DFT results

Within DFT (r2SCAN), β-HgS (F-43m) (-1% uniaxial strain along [001]) is found to have a theoretical density of 7.425 g/cm^3, an average nearest-neighbor distance of 2.566 Å, a distance from mercury to the closest atom in its first coordination shell of 2.566 Å, a maximum first-shell Hg–neighbour separation r_max of 2.566 Å and an average transverse strain of 0.445 %. As measured, unstrained HgS (cubic, black, F-43m) has a density of 7.73 g/cm³ (293 K).

Within DFT (r2SCAN), PtZrF6 (R-3) (remark: doubtful: the cell's symmetry or starting geometry may have kept it from a lower structure; without LO-TO splitting) is found to have an ω_max(Γ) of 632 cm⁻¹.

ScZrMn4 (No. 216) was studied in SevenNet-l3i5 (machine-learned potential), where its softest optical mode frequency at q = 0 (negative if unstable) equals 104.9 cm⁻¹.

Within r2SCAN+rVV10, Na3VS2Se2 (Fmm2) is found to have a formation energy of -1.2 eV/atom.

Within LAK, K2AgAuTe2 (No. 187) is found to have a formation energy of -0.8 eV/atom.

Within DFT (r2SCAN), Hf2PdSi2 (No. 71) (at 3 gigapascals) (remark: without LO-TO splitting) is found to have an ω_max(Γ) of 475 cm⁻¹.

Within TM, Ti2IrSi2 (No. 71) is found to have a formation energy of -0.9 eV/atom.

Sc3Ir2In3 (P-62m) was studied in DFT (r2SCAN), where its electronic density of states near the Fermi level (within about 0.2 eV) equals 0.579 states/eV per atom.

Within r2SCAN+D3(BJ), Ti2S4Br3Cl (No. 1) is found to have an ω_max(Γ) of the simulation cell of 595.1 cm⁻¹.

B1 MgSe (-3% strain along the [111] axis, no transverse cell relaxation) was studied in DFT-LDA, where its strain-induced change in total energy equals 7.367 meV atom⁻¹ and its uniaxial stress (+ tensile, − compressive) equals -3.961 GPa.

KTlAg4Nb2S8 (No. 6) was studied in DFT (r2SCAN) (remark: doubtful: it relaxed to a cell whose proportions differ from the given one's by over 8%), where its computed direct band gap equals 1.949 eV.

LiAs3 (No. 12) was studied in DFT (r2SCAN), where its theoretical density equals 4.833 g/cm^3, its average nearest-neighbor distance equals 2.576 Å, its lattice parameter a equals 6.097 Å, its lattice parameter b equals 4.979 Å, its c equals 5.865 Å and its β angle of the conventional unit cell equals 116.6 degrees.

ZrAg2Ga (No. 139) was studied in DFT (PBEsol), where its stiffness matrix element C13 equals 111.2 GPa, its stiffness matrix element C33 equals 121.8 GPa, its stiffness matrix element C44 equals 35.20 GPa, its direction-averaged Drude plasma frequency equals 4.138 eV, its in-plane Drude plasma frequency equals 4.131 eV and its intraband plasma energy for polarisation parallel to the c axis equals 4.152 eV.

Within DFT (r2SCAN), AgTaF6 (No. 166) is found to have a computed band gap of 4.1 eV.

tetragonal BaPbO3 (I4/mcm) was studied in DFT (r2SCAN), where its V/N equals 16 Å³/atom. Experiment gives BaPbO3 (C2/m) a volume of 15.47 Å³/atom (diffraction).

Within hybrid DFT (HSE06), CaPt2GaSi (No. 107) is found to have a V/N of 18 Å³/atom.

HfWSi2C4 (No. 156) was studied in RPA@r2SCAN, where its formation energy equals 0.1 eV/atom.

Within PET-OMat-S (machine-learned potential), hcp Co (No. 194) (ε_[1-100] = -2%, uniaxial) is found to have a V/N of 11 Å³/atom. As measured, unstrained Co (P63/mmc) has a volume of 11.07 Å³/atom (diffraction).

A15 W (under biaxial strain of +1.5% in the (001) plane) was studied in DFT (PBEsol), where its electronic density of states near the Fermi level (within about 0.2 eV) equals 0.319 states/eV per atom, its strain-induced change in total energy equals 15.45 meV atom⁻¹ and its avg. in-plane stress (+ = tension) equals 10.02 GPa.

Zn3SeTe2 (No. 9) was studied in DFT (r2SCAN), where its K0 equals 54 GPa.

Within PET-OMat-S (machine-learned potential), Mg2Ge3 (Pnnm) is found to have a K0 of 50 GPa.

CuAuF4 (No. 12) was studied in rVV10, where its net magnetization equals 0.0 μB per atom.

Zn2TiSnO6 (R3) was studied in DFT (r2SCAN), where its formation energy equals -2.2 eV/atom.

Hg2Te2Se3S (Cm) (-1.5% biaxial strain in the (001) plane) was studied in HSE06+D3(BJ) (remark: without LO-TO splitting), where its ω_max(Γ) equals 316 cm⁻¹.

MgTiIrRh (F-43m) was studied in BEEF-vdW, where its K0 equals 172 GPa.

Within AM05, Cu3Al (No. 139) is found to have an electronic density of states near the Fermi level (within about 0.2 eV) of 0.309 states/eV per atom and an average electron speed at the Fermi level of 9.714 10⁵ m/s.

Ru2CuNi (No. 25) was studied in MS1 (remark: doubtful: it includes the strain energy of another functional's geometry), where its formation energy equals 0.2 eV/atom.

Within hybrid DFT (HSE06), Ga3B4P7 (No. 119) (at 3 gigapascals) is found to have a softest optical mode frequency at q = 0 (negative if unstable) of 86.03 cm⁻¹.

YPdP (No. 194) was studied in vdW-DF3-opt2, where its formation energy equals -1.3 eV/atom.

Within N12, Mg2CdZn3Se6 (No. 156) is found to have an electronic density of states near the Fermi level (within about 0.4 eV) of 0.220 states/eV per atom.

Within MGGAC, Mg2Al2S2Se3 (No. 164) is found to have a computed direct band gap of 3.119 eV.

Within r2SCAN+D3(BJ)+SOC, ordered MgSe0.5Te0.5 (No. 122) is found to have a V/N of 29 Å³/atom.